[HSE] PbGe₇O₁₆ in C2, no spin: heat of formation = -1.52 eV atom⁻¹
[a hydrogen-like model (on r²SCAN's band mass)] LiAuGa₂O₄ in P3̄m1, point defect Zn_{Ga} (remark: a hydrogen-like estimate): dopant acceptor ionisation energy from the valence-band edge = 0.03 eV, depth of the deepest CTL from the closest band edge = 0.03 eV
[HSE06+D3] MgSnS₂ in Pnma, point defect V_{S}⁰: ΔM_tot per vacancy = 0.00 μ_B
[r²SCAN] Y₉Hf₁₀N₂₀ in P3̄m1: cell volume per atom = 13.2 Å³/atom
[r²SCAN+rVV10] zinc germanium phosphide in P4̄m2: cell volume per atom = 19.7 Å³/atom [lab value: ZnGeP2 (I-42d): volume = 20.05 Å³/atom (diffraction)]
[LDA] Ba₃PbSn₄O₁₂ in P4mm: G = 96 GPa, Young's modulus E = 239 GPa
[r²SCAN] Ga₃RhO₆ in R3̄: cell volume per atom = 9.9 Å³/atom
[r²SCAN+rVV10] wurtzite indium phosphide in P6₃mc: crystallographic density D_x = 4.75 g/cm3, decomposition energy (negative if stable) = -245 meV/atom, cohesive energy per atom = 3.44 eV atom⁻¹ [lab value: InP (F-43m): density = 4.79 g/cm³ (theoretical density), cohesive energy = 3.48 eV per atom]
[r²SCAN+rVV10] hexagonal antiperovskite Ba₃SbN, (101̄0) surface: surface formation energy = 0.56 J m-2
[r²SCAN+rVV10] Na₂Sr₃LaCuZn₄Si₅ in R3m: G = 37 GPa, Young's modulus E = 88 GPa
[GGA-PBEsol] TaB in Cmcm, (150) surface: surface formation energy = 3.91 J m-2
[r²SCAN+rVV10] As₂S₉ in C222₁, (1 0 0) surface: surface formation energy = 0.15 J m-2
[r²SCAN] Ba₂Sr₂Ta₃NbO₁₄ in Cm: heat of formation = -3.30 eV atom⁻¹
[HSE] ZnMn3Sc8O16 in P-4m2: heat of formation = -3.18 eV atom⁻¹
[RPBE] MgPtBi in F4̄3m: hydrogen adsorption energy calculated with the RPBE functional = -0.25 eV
[r²SCAN+rVV10] tritin tetroxide in P4₂/mbc: K_0 = 69 GPa
[optB86b-vdW] BaSnTeSe in P4/nmm: crystallographic density D_x = 5.61 g/cm3, decomposition energy (negative if stable) = 38 meV/atom
[r²SCAN+U, Reuss's bound at 300 K] CaCu3O4 in Pm-3n: B_Reuss at 300 K at the r2SCAN+U level = 158.6 GPa
[GGA-PBEsol] ZrAg6Al2 in I4/mmm: heat of formation = -0.14 eV atom⁻¹
[r²SCAN] Mn₃Ni₂Si in Fd3̄m: cell volume per atom = 12.7 Å³/atom
[the study of a defect (r²SCAN+rVV10, against HSE06's band edges, with one trapped carrier's self-interaction removed)] Al₁₃AsP₁₀S₃ in P3, point defect Si_{P}: mid-gap defect formation energy in the most favourable chemical-potential limit = 0.84 eV
[RPBE] AuAlS₂ in Pna2₁, (0 1 0) surface (remark: relaxed again to a b axis 7% longer than its try's): hydrogen adsorption energy calculated with the RPBE functional = 0.73 eV
[r²SCAN+rVV10] MnIn₂₃As₈Se₂₃Br in Cm: G = 17 GPa, Young's modulus E = 42 GPa
[r²SCAN] Ca3Al2Hf2SiO12 in I41/acd, (001) surface (remark: may be polar): surface formation energy = 1.93 J m-2
[r²SCAN+U] CoVO₄ in C2/m: K_0 = 182 GPa
[r²SCAN] NaBaSnTaO₆ in P4₂/mmc, (1 1 1) surface (remark: may be polar): surface formation energy = 1.40 J m-2
[r²SCAN+rVV10, without spin-orbit coupling, averaged at 300 K, over all directions] Li₆MgTe₄ in Cmcm: average hole effective mass = 0.91 m_e
[HSE] HoPSe₄ in P1̄ (remark: 4f levels left out): calculated bandgap energy = 1.96 eV
[a search for surface states (r²SCAN+rVV10)] Ag2HgSnTe2S2 in C2: calculated extension of empty surface states into the gap from the conduction band edge = 0.00 eV, calculated band gap narrowing due to occupied surface states = 0.00 eV, calculated combined extension of occupied and unoccupied surface states into the gap = 0.00 eV
[r²SCAN] ZnSi₂N₂ in Cmc2₁, (4 0 1) surface: surface formation energy = 1.20 J m-2
[r²SCAN] Li₂Ti₂Ge₂O₉ in P3̄c1: K_0 = 122 GPa
[r²SCAN] Ti₈NiIn₃B₁₂ in P3̄: net magnetization = 0.00 μ_B/atom